Q: What does PBE give for La2RuCuSb4 (P-4m2)?
A: The density of states within about 0.2 eV of the Fermi level is 0.734 states/eV per atom, the spin polarisation near the Fermi level is 1.36 % and the largest spin moment on one atom is 0.222 μB.

Q: What does PBE give for orthorhombic MnS4V (Cmmm) (remark: doubtful)?
A: The magnetic moment is 0.38 μB/atom.

Task: estimate the PBE0@PBE result for monoclinic Ge2N4Si (Cc).
Answer: theoretical smallest direct gap 4.801 eV

Task: estimate the GW (G₀W₀@PBE) result for Ga3AlN4 (P3m1).
Answer: theoretical smallest direct gap 3.333 eV
Experimentally, Ga3AlN4 (alloy, P63mc) has a band gap of 3.95 eV (film, 106 nm, 300 K, spectroscopic ellipsometry).

Q: What does revPBE+U give for Sr2RuFeO6 (P4/mmm) (+0.75% uniaxial strain along [110]) (remark: doubtful: the cell isn't fully relaxed)?
A: The density of states within about 0.2 eV of the Fermi level is 0.620 states/eV per atom, the spin polarisation near the Fermi level is 8.16 %, the largest spin moment on one atom is 4.253 μB, the energy relative to the unstrained cell is 14.70 meV/atom and the uniaxial stress, positive in tension is 1.800 GPa.

Task: estimate the PBEsol result for tetragonal Al2AsP (P-4m2) (at the lattice parameters of Ga2AsP).
Answer: lowest optical phonon at the zone centre (negative if imaginary) 114.1 cm⁻¹

Q: What does r²SCAN+D3(BJ) give for monoclinic HfTa2Te8Zr (P2/m) (ε_[010] = -1.2%, uniaxial)?
A: The lattice constant a is 6.647 Å, the lattice constant b is 3.787 Å, the lattice constant c is 13.61 Å, the density is 8.010 g/cm³, the mean distance to the nearest neighbour is 2.832 Å and the shortest distance from Hf to its first shell of neighbours is 2.850 Å.

Q: What does PBE give for hexagonal C2HfSi (P63mc)?
A: The density is 7.223 g/cm³, the mean distance to the nearest neighbour is 1.977 Å, the lattice constant a is 3.308 Å and the mean distance from the Hf site to its 4 nearest neighbours is 2.136 Å.

Q: What does PBEsol give for monoclinic O8SiSn3 (P2) (ε_[100] = +3%, uniaxial)?
A: The electron effective mass is 0.21 m_e.

Task: estimate the PET-OMAD-S (machine-learned potential) result for orthorhombic Pt3Ru5 (Pmm2).
Answer: formation energy 0.06 eV/atom

Task: estimate the PBE result for tetragonal Ca3F8Pb (P4/mmm) (+3.6% shear, axes [110] and [001]).
Answer: theoretical smallest direct gap 4.729 eV

Task: estimate the PBE+D3(BJ) result for GaAlAsSb (R3m) (+2% biaxial strain in the (0001) plane) (remark: doubtful: the k-mesh, or the interpolation on it, may be too coarse; without LO-TO splitting).
Answer: highest zone-center phonon 349 cm-1